VGe2Sb (R3m), +0.8% biaxial strain in the (0001) plane by PET-OMAD-S (machine-learned potential) → average volume per atom 19.2 A^3/atom
ordered Cs₀.₅Rb₀.₅I₄ (Pc) by PET-OMat-S (machine-learned potential) → average volume per atom 52.2 A^3/atom
ordered Ga₀.₇₅Al₀.₂₅P₀.₅As₀.₅ (Amm2) by MACE-MPA-0 (machine-learned potential) → average volume per atom 22.2 A^3/atom
BaAl4 (I4/mmm), +4.5% biaxial strain in the (001) plane by r²SCAN+D3(BJ) → average volume per atom 24.7 A^3/atom
Ba₂AgSi₃ (Fddd), +2.4% uniaxial deformation along [001] by PET-OMat-S+D3(BJ) (machine-learned potential) → average volume per atom 26.3 A^3/atom; vs expt.: unstrained Ba2AgSi3 (Fddd): volume 26.30 Å³/atom (diffraction)
SrZrO₂S (P4/mmm) by r²SCAN+D3(BJ) → average volume per atom 17.6 A^3/atom
ordered PbSn₀.₅Ge₀.₅ (P4̄m2) by LAK → average volume per atom 38.4 A^3/atom
MnFe₂Ni₃ (C2/m) by MACE-MPA-0 (machine-learned potential) → average volume per atom 11.4 A^3/atom
TiGeO₄ (F4̄3m), under 1.5 GPa pressure by rigid-ion Morse (force field) → average volume per atom 21.7 A^3/atom
BaSrMgTeO₆ (F4̄3m) by PET-OMat-S (machine-learned potential) → average volume per atom 13.5 A^3/atom
ordered In₁.₅Al₁.₅N₂As (P3m1), +1.5% isotropic strain within the (0001) plane by PBEsol → average volume per atom 17.0 A^3/atom
PtAg₂H₂ (Immm), +1.5% uniaxial deformation along [010] by PET-MAD-S 1.6 (machine-learned potential) → average volume per atom 12.0 A^3/atom